Experimentally, MnNi6Al (alloy, Pm-3m) has a saturation moment per atom of 0.4662 μB (vibrating sample magnetometer down to 4.2 K). r²SCAN gives MnNi6Al (space group Fm-3m) a largest local moment of 3.48 Bohr magnetons, a spontaneous magnetization of 0.83 T, an absolute spin polarisation at the Fermi level of 21 % and a min(E_non-FM) − EFM of 51 meV per magnetic atom.
r²SCAN+U predicts that MnP2O7 (space group P63/m, no. 176) (remark: the magnetic order is undecided) has a largest local moment of 2.58 Bohr magnetons, a spontaneous magnetization of 0.29 T and a min(E_non-FM) − EFM of 0.0 meV per magnetic atom.
r²SCAN gives Zn3MnS4 (space group P-4m2) a largest local moment of 4.12 Bohr magnetons, a spontaneous magnetization of 0.00 T and a min(E_non-FM) − EFM of -123 meV per magnetic atom.
r²SCAN gives ThCr2Si2-type KNi2Se2 a largest local moment of 0.97 Bohr magnetons, a spontaneous magnetization of 0.28 T, an absolute spin polarisation at the Fermi level of 32 % and a min(E_non-FM) − EFM of 5 meV per magnetic atom.
r²SCANh gives Ba3Fe2O6 (space group I4/mmm, no. 139) a largest local moment of 3.71 Bohr magnetons, a spontaneous magnetization of 0.00 T and a min(E_non-FM) − EFM of -177 meV per magnetic atom.
r²SCAN predicts that Tl2MoCl6 (space group I4/mmm, no. 139) has a largest local moment of 1.33 Bohr magnetons, a spontaneous magnetization of 0.00 T and a min(E_non-FM) − EFM of -7 meV per magnetic atom.
r²SCAN gives AlV2O4 (space group Fd-3m) a largest local moment of 1.77 Bohr magnetons, a spontaneous magnetization of 0.00 T, an absolute spin polarisation at the Fermi level of 0.00 % and a min(E_non-FM) − EFM of -219 meV per magnetic atom.
r²SCAN gives FeNi9Ga2 (space group P4/mmm, no. 123) a largest local moment of 3.19 Bohr magnetons, a spontaneous magnetization of 0.64 T, an absolute spin polarisation at the Fermi level of 47 % and a min(E_non-FM) − EFM of 13.9 meV per magnetic atom.
r²SCAN+U gives Ni5O8 (space group R-3m, no. 166) a largest local moment of 1.67 Bohr magnetons, a spontaneous magnetization of 0.00 T and a min(E_non-FM) − EFM of -106 meV per magnetic atom.
r²SCAN gives vacancy-ordered double perovskite Cs2WCl6 (space group Fm-3m) (remark: the magnetic order is undecided) a largest local moment of 1.19 Bohr magnetons, a spontaneous magnetization of 0.00 T and a min(E_non-FM) − EFM of 0.0 meV per magnetic atom.
HSE predicts that magnesium thiochromite (space group Fd-3m, no. 227) has a largest local moment of 2.87 Bohr magnetons, a spontaneous magnetization of 0.53 T and a min(E_non-FM) − EFM of 10 meV per magnetic atom.
As measured, MgMnO3 (R-3) has an ordered moment of 2.527 μB (for Mn, 3 K, powder neutron diffraction). r²SCAN gives MgMnO3 (space group R-3) a largest local moment of 2.50 Bohr magnetons, a spontaneous magnetization of 0.00 T and a min(E_non-FM) − EFM of -2 meV per magnetic atom.
r²SCAN0 gives monoclinic molybdenum dioxide (space group P21/c, no. 14) a largest local moment of 0.70 Bohr magnetons and a spontaneous magnetization of 0.00 T.
r²SCAN+rVV10 predicts that CsCeS2 (space group R-3m, no. 166) (remark: the magnetic order is undecided) has a largest local moment of 0.99 Bohr magnetons, a spontaneous magnetization of 0.09 T and a min(E_non-FM) − EFM of 0.0 meV per magnetic atom.
r²SCAN gives Fe2Ni5Al (space group I4/mmm, no. 139) a largest local moment of 2.96 Bohr magnetons, a spontaneous magnetization of 1.05 T, an absolute spin polarisation at the Fermi level of 38 % and a min(E_non-FM) − EFM of 11 meV per magnetic atom.
r²SCAN+rVV10 gives Y5Sn2Bi2 (space group Cmce, no. 64) (remark: the magnetic order is undecided) a largest local moment of 0.10 Bohr magnetons, a spontaneous magnetization of 0.05 T, an absolute spin polarisation at the Fermi level of 60 % and a min(E_non-FM) − EFM of 3 meV per magnetic atom.
r²SCAN+rVV10 predicts that W2MnB2 (space group P4/mbm) has a largest local moment of 2.40 Bohr magnetons, a spontaneous magnetization of 0.00 T, an absolute spin polarisation at the Fermi level of 0.00 % and a min(E_non-FM) − EFM of -39 meV per magnetic atom.
r²SCAN gives Ti3MnB4 (space group Pm, no. 6) a largest local moment of 2.41 Bohr magnetons, a spontaneous magnetization of 0.00 T, an absolute spin polarisation at the Fermi level of 0.00 % and a min(E_non-FM) − EFM of -44 meV per magnetic atom.
r²SCAN gives TaMo2O6 (space group P42/mnm) a largest local moment of 1.00 Bohr magnetons, a spontaneous magnetization of 0.00 T and a min(E_non-FM) − EFM of -71 meV per magnetic atom.
r²SCAN predicts that HfMnSi (space group Pnma, no. 62) has a largest local moment of 3.05 Bohr magnetons, a spontaneous magnetization of 0.00 T, an absolute spin polarisation at the Fermi level of 0.00 % and a min(E_non-FM) − EFM of -64 meV per magnetic atom.
r²SCAN predicts that Fe5Si (space group P-3m1, no. 164) has a largest local moment of 2.73 Bohr magnetons, a spontaneous magnetization of 2.12 T, an absolute spin polarisation at the Fermi level of 48 % and a min(E_non-FM) − EFM of 52 meV per magnetic atom.
r²SCAN gives Cd2MnTe3 (space group P3m1, no. 156) a largest local moment of 4.41 Bohr magnetons, a spontaneous magnetization of 0.00 T and a min(E_non-FM) − EFM of -40 meV per magnetic atom.
In experiments on Sr2Mn2O5 (Pbam), the ordered moment is 3.44 μB (for Mn, at 20 K, by neutron diffraction, on a powder). r²SCAN predicts that Sr2Mn2O5 (space group Pbam, no. 55) has a largest local moment of 3.06 Bohr magnetons, a spontaneous magnetization of 0.00 T and a min(E_non-FM) − EFM of -82 meV per magnetic atom.
r²SCAN predicts that CeFe2H6 (space group Cmmm) (remark: the magnetic order is undecided) has a largest local moment of 2.03 Bohr magnetons, a spontaneous magnetization of 0.87 T and an absolute spin polarisation at the Fermi level of 22 %.
r²SCAN+U+rVV10 predicts that CuFeO3 (space group P212121) has a largest local moment of 3.79 Bohr magnetons, a spontaneous magnetization of 0.00 T and a min(E_non-FM) − EFM of -129 meV per magnetic atom.
r²SCAN gives FePd5 (space group Cmmm, no. 65) a largest local moment of 3.59 Bohr magnetons, a spontaneous magnetization of 0.70 T, an absolute spin polarisation at the Fermi level of 66 % and a min(E_non-FM) − EFM of 72.1 meV per magnetic atom.
r²SCAN predicts that Y2CuSe (space group R-3m) (remark: the magnetic order is undecided) has a largest local moment of 0.07 Bohr magnetons, a spontaneous magnetization of 0.00 T, an absolute spin polarisation at the Fermi level of 0.00 % and a min(E_non-FM) − EFM of -2 meV per magnetic atom.
r²SCAN predicts that Li2AgF4 (space group C2/c, no. 15) has a largest local moment of 0.57 Bohr magnetons, a spontaneous magnetization of 0.00 T and a min(E_non-FM) − EFM of -3 meV per magnetic atom.
HSE gives VOF2 (space group I4cm) a largest local moment of 0.72 Bohr magnetons, a spontaneous magnetization of 0.00 T and a min(E_non-FM) − EFM of -11 meV per magnetic atom.
r²SCAN predicts that FeRh3 (space group P-6m2, no. 187) has a largest local moment of 3.18 Bohr magnetons, a spontaneous magnetization of 0.00 T, an absolute spin polarisation at the Fermi level of 0.00 % and a min(E_non-FM) − EFM of -46 meV per magnetic atom.
r²SCAN+rVV10 gives Co8Ni (space group I4/mmm, no. 139) a largest local moment of 1.97 Bohr magnetons, a spontaneous magnetization of 1.88 T, an absolute spin polarisation at the Fermi level of 63 % and a min(E_non-FM) − EFM of 202 meV per magnetic atom.
r²SCAN predicts that Fe2Pt3 (space group Fdd2, no. 43) has a largest local moment of 3.36 Bohr magnetons, a spontaneous magnetization of 1.24 T, an absolute spin polarisation at the Fermi level of 51 % and a min(E_non-FM) − EFM of 47 meV per magnetic atom.